barium fluorogermanate (BaGeF6) in R-3m by evGW0 => calculated band gap 11.71 eV
B4 zinc monoxide by DD-r2SCANH with spin-orbit coupling => calculated band gap 3.29 eV; vs expt.: band gap 3.4 eV (wurtzite, 300 K)
TaIn3O7 in P-1 by r²SCAN => calculated band gap 2.16 eV
Li16Ni4CrO4(PO4)7 in P1 by r2SCAN+U => calculated band gap 1.04 eV
Ta6UPtLa8O32 in P1 by r2SCANh => calculated band gap 2.32 eV
ilmenite-type zinc metatitanate by HSE => calculated band gap 4.77 eV; vs expt.: band gap 3.06 eV
zinc germanium dinitride (ZnGeN2) in I-42d by HSE => calculated band gap 3.02 eV; vs expt.: ZnGeN2 (beta-NaFeO2-type orthorhombic, Pna21): band gap 3.4 eV (powder, UV-vis diffuse reflectance)
PbZnH6F12 in R-3 by HSE => calculated band gap 5.75 eV
ZnTe2O6 in Pbcn by HSE => calculated band gap 4.10 eV
LiCuCdSiSe4 in P21/c by HSE => calculated band gap 2.38 eV
germanium(IV) oxide (GeO2) in P2/m by HSE => calculated band gap 3.22 eV; vs expt.: GeO2 (rutile, P42/mnm): band gap 4.6 eV
AgFeS2 in I-42d by HSE => calculated band gap 1.88 eV; vs expt.: AgFeS2 (I-42d): band gap 0.88 eV (nanostructure, optical measurements on nanowire ensembles)
Ni5V in P2/m by r²SCAN => calculated band gap 0.00 eV
ordered ScSe0.2S0.8 in R-3m by r²SCAN => calculated band gap 0.00 eV
SnZn11Te8Se4 in P1 by DD-r2SCANH with spin-orbit coupling => calculated band gap 1.42 eV
Sr6ScAlB6O18 in R-3 by r²SCAN => calculated band gap 5.37 eV
GeSi4H2 in Cmcm by HSE => calculated band gap 1.51 eV
WCo3N4 in I-42m by r²SCAN => calculated band gap 0.31 eV
Ga4ZnCu11 in Pmm2 by r²SCAN => calculated band gap 0.00 eV
spinel zinc indate in Fd-3m by HSE => calculated band gap 2.95 eV
ordered Rb0.5Na0.25Li0.25SrI3 in C2/m by HSE => calculated band gap 4.97 eV
Ga5CuSe4 in I-4 by HSE => calculated band gap 1.17 eV
AgK2P in Cmcm by r2SCAN+rVV10 => calculated band gap 1.44 eV
GaPt7O15F in R3 by B3LYP => calculated band gap 1.17 eV
AlGa3In2As6 in P1 by HSE => calculated band gap 1.24 eV
Sn2MgLiNaSe4 in R3m by HSE => calculated band gap 1.31 eV
ZnCu4 in I4/mmm by optB86b-vdW => calculated band gap 0.00 eV
ordered Mg0.5Cd0.5GeAs0.5P1.5 in P1 by DD-r2SCANH with spin-orbit coupling => calculated band gap 2.05 eV
SrSnTe2 in Fd-3m by HSEsol => calculated band gap 2.00 eV
BeB12H12 in C2/m by HSEsol => calculated band gap 6.97 eV
PbLi2GeS4 in I-42m by HSE06 with spin-orbit coupling => calculated band gap 2.14 eV; vs expt.: band gap 2.41 eV
tin(II) tungstate (SnWO4) in Pnna by DD-r2SCANH with spin-orbit coupling => calculated band gap 2.33 eV; vs expt.: band gap 1.7 eV (α, approximate)